DFT results

Q: What does r²SCAN give for GaN in the flat-layer P6_3/mmc-type hexagonal structure (planarity imposed), with Mg on 8.33% and Ge on 8.33% of cation sites (fully relaxed Ga40Mg4Ge4N48 supercell, one special quasi-random structure) (remark: not checked against measurements)?
A: The a-axis lattice constant is 3.322 Å and the c lattice parameter is 4.670 Å.

Q: What does r²SCAN give for Ga/Gd co-doped rocksalt AlN with 4.17% Ga and 4.17% Gd on the cation sites (fully relaxed Al44Ga2Gd2N48 supercell, one special quasi-random structure) (remark: not checked against measurements)?
A: The a-axis lattice constant is 4.106 Å.

Q: What does r2SCAN+rVV10 give for wz-Al0.67Sc0.33N alloyed with As at an anion fraction of 8.33% (fully relaxed Al32Sc16N44As4 supercell, one special quasi-random structure) (remark: not checked against measurements)?
A: The a-axis lattice constant is 3.322 Å and the c lattice parameter is 5.124 Å.

Task: estimate the GGA-PBEsol result for In/V co-substituted rutile TiO2 (1 In and 1 V per 16 f.u., each replacing one Ti) (most stable of the configurations tested, unstressed, monoclinic Cm, axes as in ideal rutile with a ≤ b) (remark: not checked against measurements).
Answer: a-axis lattice constant 4.617 Å, lattice parameter b 4.617 Å, unit cell parameter c 2.958 Å, cell volume divided by the number of formula units 31.52 Å³ and maximum angular distortion of the unit cell from 90° 0.3 °

Task: estimate the r²SCAN result for rock salt AlN with Be on 16.7% of the cation sites and Ti on 16.7% of the cation sites (stress-free, one quasi-random Al32Be8Ti8N48 cell) (remark: not checked against measurements).
Answer: a-axis lattice constant 4.066 Å

Q: What does r²SCAN give for GaN in the flat-layer P6_3/mmc-type hexagonal structure (planarity imposed), with Sr on 4.17% and Ti on 4.17% of cation sites (fully relaxed Ga44Sr2Ti2N48 supercell, one special quasi-random structure) (remark: not checked against measurements)?
A: The a-axis lattice constant is 3.348 Å and the c lattice parameter is 4.745 Å.

Q: What does r2SCAN+rVV10 give for rock salt Al0.75Sc0.25N with Ca on 4.17% of the cation sites and Hf on 4.17% of the cation sites (stress-free, one quasi-random Al32Sc12Hf2Ca2N48 cell) (remark: not checked against measurements)?
A: The a-axis lattice constant is 4.233 Å.

Q: What does r²SCAN give for Li/Zr co-substituted wurtzite GaN with cation-site fractions of 8.33% Li and 16.7% Zr (fully relaxed Ga36Zr8Li4N48 supercell, one special quasi-random structure) (remark: not checked against measurements)?
A: The a-axis lattice constant is 3.273 Å and the c lattice parameter is 5.194 Å.

Q: What does GGA-PBEsol give for rock salt AlN with Li on 4.17% of the cation sites and Hf on 8.33% of the cation sites (stress-free, one quasi-random Al42Hf4Li2N48 cell) (remark: not checked against measurements)?
A: The a-axis lattice constant is 4.112 Å.

Q: What does r2SCAN+rVV10 give for Al-substituted rutile TiO2 (8-f.u. supercell, 2 Al_Ti, 1 oxygen vacancy) (lowest-energy configuration found, (110) film epitaxially strained to RuO2, space group Cm, axes of the ideal rutile cell with a ≤ b) (remark: not checked against measurements; the film keeps a shear from its dopants' order)?
A: The a-axis lattice constant is 4.462 Å, the lattice parameter b is 4.462 Å and the unit cell parameter c is 3.106 Å.

Q: What does GGA-PBEsol give for planar-constrained hexagonal h-GaN with 16.7% of the cations replaced by Cr (fully relaxed Ga40Cr8N48 supercell, one special quasi-random structure) (remark: not checked against measurements)?
A: The a-axis lattice constant is 3.345 Å and the c lattice parameter is 4.540 Å.

Q: What does GGA-PBEsol give for polar orthorhombic (Pca21) Hf0.75Zr0.25O2 with Ga on 12.5% of the cation sites and compensating vacancies on 3.12% of the O sites (stress-free, one quasi-random Hf21Zr7Ga4O62 cell) (remark: not checked against measurements)?
A: The a-axis lattice constant is 5.238 Å, the lattice constant b is 5.007 Å and the c lattice parameter is 5.049 Å.

Task: estimate the r²SCAN result for AlN in the flat-layer P6_3/mmc-type hexagonal structure (planarity imposed), with Be on 12.5% and Ge on 12.5% of cation sites (fully relaxed Al36Be6Ge6N48 supercell, one special quasi-random structure) (remark: not checked against measurements).
Answer: a-axis lattice constant 3.238 Å and c lattice parameter 4.255 Å

Q: What does GGA-PBEsol give for Na/Al co-substituted wurtzite ZnO with cation-site fractions of 25% Na and 25% Al (fully relaxed Zn24Na12Al12O48 supercell, one special quasi-random structure) (remark: not checked against measurements)?
A: The a-axis lattice constant is 3.280 Å and the c lattice parameter is 5.184 Å.

Task: estimate the GGA-PBEsol result for Y2O3 (space group Ia-3) (bixbyite-type (C-type) structure).
Answer: cell parameter a 10.544 Å
As measured, it has a = 10.61 Å (cubic bixbyite, ceramic, 300 K, XRD).

Q: What does HSE give for wurtzite ZnO with Ce on 2.08% of the cation sites and compensating vacancies on 2.08% of the cation sites (stress-free, one quasi-random Zn46CeO48 cell) (remark: not checked against measurements)?
A: The a-axis lattice constant is 3.247 Å and the c lattice parameter is 5.244 Å.

Task: estimate the HSE result for lanthanum- and silicon-doped Pca2_1 HfO2 with the two dopants on 12.5% and 6.25% of the cation sites respectively and 3.12% of the O sites vacant for charge compensation (fully relaxed Hf26La4Si2O62 supercell, one special quasi-random structure) (remark: not checked against measurements).
Answer: a-axis lattice constant 5.279 Å, lattice constant b 5.118 Å and c lattice parameter 5.143 Å

Q: What does LDA give for Be/Si co-doped rocksalt GaN with 25% Be and 25% Si on the cation sites (fully relaxed Ga24Be12Si12N48 supercell, one special quasi-random structure) (remark: not checked against measurements)?
A: The a-axis lattice constant is 4.076 Å.

Q: What does r²SCAN give for zinc blende Al0.67Sc0.33N with Zn on 8.33% of the cation sites and O on 8.33% of the anion sites (stress-free, one quasi-random Al28Sc16Zn4N44O4 cell) (remark: not checked against measurements)?
A: The a-axis lattice constant is 4.551 Å.

Q: What does LDA give for rock-salt MgO with 2 Al on Mg sites and 2 N on O sites in a 16-formula-unit supercell (lowest arrangement found, stress-free, space group Fmmm, pseudocubic axes a ≤ b ≤ c) (remark: not checked against measurements)?
A: The a-axis lattice constant is 4.152 Å, the lattice parameter b is 4.152 Å, the unit cell parameter c is 4.152 Å, the cell volume divided by the number of formula units is 17.89 Å³ and the maximum angular distortion of the unit cell from 90° is 0.2 °.

Task: estimate the LDA result for zinc blende Zn0.67Mg0.33O with uncompensated vacancies on 4.17% of the O sites (stress-free, one quasi-random Zn32Mg16O46 cell) (remark: not checked against measurements).
Answer: a-axis lattice constant 4.468 Å

Q: What does LDA give for perovskite-phase SrTiO3 with Ba occupying 4 of the Sr sites in 8 formula units (one quasi-random cell, (111) film at -2% biaxial strain, space group C2/c, pseudocubic axes a ≤ b ≤ c) (remark: not checked against measurements; for one orientation of the dopants; its symmetry isn't settled)?
A: The a-axis lattice constant is 3.865 Å, the lattice parameter b is 3.865 Å, the unit cell parameter c is 3.866 Å, the cell volume divided by the number of formula units is 57.70 Å³, the average M–X–M angle between connected octahedra is 178.5 ° and the maximum angular distortion of the unit cell from 90° is 1.2 °.

Q: What does r2SCAN+rVV10 give for Zn+Ge co-substituted AlN in the zinc blende structure (cation site fractions: Zn 4.17%, Ge 4.17%) (fully relaxed Al44Zn2Ge2N48 supercell, one special quasi-random structure) (remark: not checked against measurements)?
A: The a-axis lattice constant is 4.376 Å.

Q: What does r²SCAN give for (Si, C)-codoped zb-Al0.67Sc0.33N (Si on 4.17% of cation sites, C on 4.17% of anion sites) (fully relaxed Al30Sc16Si2C2N46 supercell, one special quasi-random structure) (remark: not checked against measurements)?
A: The a-axis lattice constant is 4.537 Å.